DFT (r2SCAN) run on PtS (P4_2/m, #84) finished: volume = 17 Å^3/atom [measured: PtS (P42/mmc): volume = 18.36 Å³/atom (diffraction)]
DFT (r2SCAN) run on Pd7Sn (Fm-3m, #225) finished: volume = 16 Å^3/atom
DFT (PBEsol) run on CaMg2AgSi (I4mm, #107) finished: volume = 22 Å^3/atom
DFT (PBEsol) run on Cd3Al2P4 (C2/c, #15) finished: volume = 22 Å^3/atom
r2SCAN+rVV10 run on Ta2NbReSe8 (Pmm2) finished: volume = 22 Å^3/atom
r2SCAN+rVV10 run on GeClBr (C2/m, #12), at 6 GPa finished: volume = 23 Å^3/atom
DFT (r2SCAN) run on CdMoF6 (R-3), +1.6% biaxial strain in the (0001) plane finished: volume = 15 Å^3/atom
DFT (PBEsol) run on Ni7Sn (Fm-3m), at 1.5 GPa finished: volume = 11 Å^3/atom